{"formula": "HfZrN₂", "sg": "P6̄m2", "xc": "PBE", "lattice constant a [Å]": 3.173, "lattice constant c [Å]": 5.473}
{"formula": "In₂SeS", "case": "Br_Se in a sheet, 1 in 9", "xc": "r2SCAN", "lattice constant a [Å]": 3.977, "height between the outermost atoms [Å]": 5.268, "mean distance from the doped site to its 3 nearest neighbours [Å]": 2.828, "change in area per atom [%]": 0.881}
{"formula": "stishovite (SiO₂)", "case": "under +1% of biaxial strain in the (001) plane", "xc": "PBEsol", "lattice constant a [Å]": 4.236, "lab value": "unstrained SiO2 (stishovite, P42/mnm): a = 4.18 Å (296 K, X-ray diffraction)"}
{"formula": "EuCd₂As₂", "sg": "P3̄m1", "xc": "PBEsol", "lattice constant a [Å]": 4.418, "lattice constant c [Å]": 7.084, "density [g/cm³]": 7.304, "mean distance to the nearest neighbour [Å]": 2.772, "shortest distance between two atoms [Å]": 2.699, "lab value": "a = 4.44, c = 7.328 Å (trigonal CaAl2Si2-type, powder XRD)"}